| Crystal | Symmetry | Case | Method | Remark | Result | measured |
|---|---|---|---|---|---|---|
| CsLaSeTe | R3m, rhombohedral | - | WC | - | effective mass of electrons 0.59 mₑ | - |
| perovskite potassium metatantalate | - | under uniaxial strain of +0.5% in the [110] direction | PBEsol | without LO-TO splitting | highest-frequency Γ mode without LO–TO splitting 533 cm⁻¹ | unstrained KTaO3 (Pm-3m): highest zone-centre phonon = 546 cm⁻¹ (single crystal, 300 K, hyper-Raman scattering) |
| TiIr4Al5 | P4/mmm, tetragonal | - | r²SCAN | - | mean atomic volume 14.0 Å3/atom | - |
| AgAlS2 (silver thioaluminate) | R-3m, rhombohedral | - | r²SCAN+D3(BJ)-ATM | without LO-TO splitting | highest-frequency Γ mode without LO–TO splitting 469 cm⁻¹ | - |
| ordered Ga0.25Al0.75N | Amm2, orthorhombic | under uniaxial strain of -1% in the [100] direction | PET-MAD-S 1.6+D3(BJ) (machine-learned potential) | - | mean atomic volume 10.5 Å3/atom | - |
| ordered MgBr0.5I1.5 | Pm, monoclinic | under uniaxial strain of +3% in the [010] direction | r²SCAN+D3(BJ) | without LO-TO splitting | highest-frequency Γ mode without LO–TO splitting 269 cm⁻¹ | - |
| Sn3PbTe4 | Pm-3m, cubic | - | r²SCAN+rVV10 | - | energy of mixing ΔE_mix (reference states: PbTe and SnTe, both in space group Fm-3m) 5.654 meV/atom | - |
| CaAgZnSi2 | I-4m2 | -1.5% biaxial strain in the (001) plane | HSEsol | - | electronic density of states near the Fermi level (within about 0.2 eV) 0.147 states/eV per atom; ΔE vs. the undeformed cell 4.245 meV/atom; average in-plane normal stress (+ tensile, − compressive) -2.665 GPa | - |
| LiYTe2 | I41/amd | - | PBEsol | - | calculated E_g 0.70 eV | - |
| CsYSe2 | R-3m, rhombohedral | - | r²SCAN | - | lowest optical phonon frequency at Γ (imaginary shown as negative) 57.41 cm⁻¹; mean phonon thermal conductivity κ_ph at a temperature of 300 K 2.765 W/(m·K); lattice thermal conductivity perpendicular to the c axis at 300 K 3.178 W/(m·K); c-axis phonon thermal conductivity κ_ph at T = 300 K 1.938 W/(m·K); orientation-averaged phonon thermal conductivity at 300 K for isotopically pure material 2.786 W/(m·K) | - |
| Cs2PtP2 | Cmcm | - | revM06 | - | calculated lowest direct band-gap energy E_dir 3.305 eV | - |
| ordered In0.25Al0.75P0.75As0.25 | R3m, rhombohedral | - | PBEsol | - | mean atomic volume 22.2 Å3/atom | - |
| Y4Ag3AuTe2 | Imm2, orthorhombic | - | HSE06 | - | electronic density of states near the Fermi level (within about 0.4 eV) 0.701 states/eV per atom; energy of mixing ΔE_mix (reference states: Y2Ag2Te and Y2Au2Te, both in space group P-6m2) -3.111 meV/atom | - |
| Sr2AlBiO6 | I4/m, tetragonal | - | PBEsol | doubtful | static relative permittivity 19.9 | - |
| Pd3Au | I4/mmm | at 8 GPa | PBEsol | - | calculated E_g 0.00 eV | - |
| As2SSe2 | C2/m, monoclinic | - | PET-OMat-S+D3(BJ) (machine-learned potential) | - | ω_max(Γ) of the simulation cell 259.8 cm⁻¹ | - |
| AgPd | P4/nmm, tetragonal | superlattice with a 2 + 2 repeat | r²SCAN | - | mean atomic volume 16.0 Å3/atom | - |
| Tl6Si5 | R-3c, rhombohedral | - | HSE06 | - | lowest optical phonon frequency at Γ (imaginary shown as negative) 15.62 cm⁻¹ | - |
| RbCrS2 | R3m | +1% biaxial strain in the (10-10) plane | SevenNet-l3i5 (machine-learned potential) | without LO-TO splitting | highest-frequency Γ mode without LO–TO splitting 290 cm⁻¹ | - |
| MnRh2Al3 | P4/mmm, tetragonal | (110) in-plane biaxial strain of +1% | r²SCAN | - | mean atomic volume 13.5 Å3/atom | - |
| TaNb2Ag6In3 | Cmmm, orthorhombic | - | r²SCAN | - | lowest optical phonon frequency at Γ (imaginary shown as negative) 60.26 cm⁻¹ | - |
| HfNb3Ru2Zn2 | I4mm, tetragonal | - | PET-OMAD-S (machine-learned potential) | - | mean atomic volume 16.0 Å3/atom | - |
| ordered Zr0.5Ti0.5ZnSi2 | P4mm, tetragonal | fixed ZrTiCu2Si4 cell | PBEsol | - | phonon-limited in-plane resistivity ρ_ab at 300 K 32.12 uOhm cm; phonon-limited electrical resistivity ρ_c at 300 K 74.27 uOhm cm; electron-phonon coupling parameter 0.314; electron mean free path at 300 K 6.834 nm | - |
| In4NP3 | R3m, rhombohedral | (0001) in-plane biaxial strain of +1% | HSE06 | - | mean atomic volume 23.3 Å3/atom | - |